In experiments on unstrained Ca2SiO4 (P21/c), the volume is 12.32 Å³/atom (diffraction). With DFT (PBEsol), we obtain for K2NiF4-type Ca2SiO4 (biaxially strained by +3% in the (100) plane) a mean atomic volume of 11.0 Å³/atom. With DFT-LDA, we obtain for tetragonal RbKCa2As2 (#99) (using the RbKCa2P2 cell parameters) a calculated direct band gap of 1.493 eV. Calculations on orthorhombic ZrTi3B4 (#25) with DFT (PBEsol) (remark: without LO-TO splitting) yield a maximum zone-center phonon frequency (no LO-TO splitting) of 783 cm-1. With MS-B86bl, we obtain for Ni2PdSn (P4/mmm) (remark: doubtful: the average over energy may be far from the value at the Fermi level itself, and can even change the other way) a DOS near EF (about ±0.4 eV) of 0.691 states/eV per atom. Calculations on tetragonal ZnAg3Zr4Bi4 (#107) (using the Mg3ZnZr4Bi4 cell parameters) with DFT (PBEsol) yield a lowest optical phonon frequency at Γ (imaginary shown as negative) of 54.86 cm-1. Calculations on hexagonal Hf2S (#194) (+1.2% uniaxial strain parallel to [11-20]) with DFT (PBEsol) yield a mean atomic volume of 19.0 Å³/atom. Calculations on cubic LaAu4Sb (#216) with PET-OMat-S (machine-learned potential) yield a shear modulus (VRH average) of 7.32 GPa, an E_Hill of 21.42 GPa, a second-order elastic constant C11 of 100.7 GPa, a second-order elastic constant C12 of 92.43 GPa, a second-order elastic constant C44 of 10.74 GPa and a νH of 0.463. With HSE06 hybrid DFT, we obtain for ZrCoBi (F-43m) (+1% uniaxial strain along [110]) a calculated band-gap energy of 1.26 eV. Calculations on orthorhombic Ge3TiO8 (#47) with DFT (PBEsol) yield a mean atomic volume of 9.7 Å³/atom. With HSE06 hybrid DFT, we obtain for monoclinic Cu5Au (#10) a DOS near EF (about ±0.4 eV) of 0.235 states/eV per atom. With Stillinger-Weber (force field), we obtain for rhombohedral Hg4SSe2Te (#160) a lowest optical phonon frequency at Γ (imaginary shown as negative) of 30.22 cm-1. With r2SCAN meta-GGA, we obtain for hexagonal CaNi3Al2 (#191) (under an applied pressure of 2 GPa) (remark: doubtful) a DOS near EF (about ±0.2 eV) of 0.375 states/eV per atom. With r2SCAN+rVV10, we obtain for CdI2-type GeI2 (P-3m1) (+1.5% biaxial strain in the (0001) plane, other dimensions held) a lowest optical phonon frequency at Γ (imaginary shown as negative) of 48.83 cm-1. As measured, K2SiH6 (Fm-3m) has a highest zone-centre phonon of 1739 cm⁻¹ (powder, Raman). Calculations on trigonal K2SiH6 (#164) with PET-OMat-S+D3(BJ) (machine-learned potential) (remark: without LO-TO splitting) yield a maximum zone-center phonon frequency (no LO-TO splitting) of 1793 cm-1. Calculations on cubic NiAu2Zn (#225) with WC yield a DOS near EF (about ±0.2 eV) of 0.463 states/eV per atom and a ⟨vF⟩ of 7.583 10⁵ m/s. With MACE-MPA-0+D3(BJ) (machine-learned potential), we obtain for trigonal SrCa2S3 (#164) a second-order elastic constant C44 of 48.32 GPa, a νH of 0.228, a polycrystalline P-wave velocity of 6.023 km s⁻¹, an isotropic aggregate VS of 3.577 km s⁻¹ and a Debye temperature derived from elastic moduli of 409.4 K. With BEEF-vdW, we obtain for hexagonal Mg2ScZn6 (#191) an E_form of -0.18 eV per atom. With DFT (PBEsol), we obtain for tetragonal HfNbRh6 (#123) an electrical resistivity at 300 K of 8.9 μΩ cm. Calculations on NbPt2Cu (P4/mmm) with r2SCAN meta-GGA yield a basal-plane resistivity scaling figure of merit (ρ0λ) of 8.954 10⁻¹⁶ Ω m² and a ρ0 × λ (∥ c) of 5.324 10⁻¹⁶ Ω m². Calculations on orthorhombic RbCu2VS4 (#40) ([100]–[010] shear strain: +6.75%) with r2SCAN meta-GGA yield a lowest optical phonon frequency at Γ (imaginary shown as negative) of 49.77 cm-1. Calculations on Ru2Ga3 (I4/mmm) with HSE06 hybrid DFT yield a mean atomic volume of 13.7 Å³/atom. With PET-OMat-S (machine-learned potential), we obtain for orthorhombic LaGeN2F (#63) (-2.4% strain along the [100] axis, no transverse cell relaxation) a strain energy of 3.814 meV/atom and a uniaxial tensile stress (negative in compression) of -3.093 GPa. With PET-OMat-S (machine-learned potential), we obtain for monoclinic Pt2Pd2CoNi3 (#12) a mean atomic volume of 13.3 Å³/atom. Calculations on tetragonal AuCu2SbS4 (#121) (+2% uniaxial strain parallel to [001]) with PET-MAD-S 1.6 (machine-learned potential) yield a mean atomic volume of 20.7 Å³/atom. Calculations on delafossite AgAlO2 (R-3m) with QSGW yield a calculated direct band gap of 4.864 eV. Calculations on trigonal PbMgSnS3 (#156) (using the PbCdSnS3 cell parameters) with HSE06 hybrid DFT yield a calculated band-gap energy of 0.76 eV. Calculations on RuCo2Ga3 (P4/mmm) with r2SCAN meta-GGA yield a bulk elastic modulus of 207 GPa. When ZnSe (F-43m) is measured, the bulk modulus is 61.8 GPa. With DFT-LDA, we obtain for zinc blende ZnSe a bulk elastic modulus of 72 GPa. Calculations on PbGeSTe (Cm) with HSE06 hybrid DFT yield an average electron effective mass of 0.20 m_e. Calculations on Re5Ga (Cmmm) (+3% biaxial strain in the (100) plane) with r2SCAN meta-GGA yield a mean atomic volume of 15.0 Å³/atom. With r2SCAN meta-GGA, we obtain for hexagonal RbAcS2 (#194) a density ρ of 4.718 g/cm^3, an average nearest-neighbor distance of 3.122 Å, a unit-cell edge length a of 4.445 Å, a c of 15.49 Å and a mean distance d_avg of the 6 nearest atoms from the S site of 3.227 Å. With SevenNet-l3i5 (machine-learned potential), we obtain for KOsF6 (R-3m) a second-order elastic constant C44 of 4.79 GPa, a νH of 0.402, a polycrystalline P-wave velocity of 2.377 km s⁻¹, an isotropic aggregate VS of 0.962 km s⁻¹ and a Debye temperature derived from elastic moduli of 127.8 K.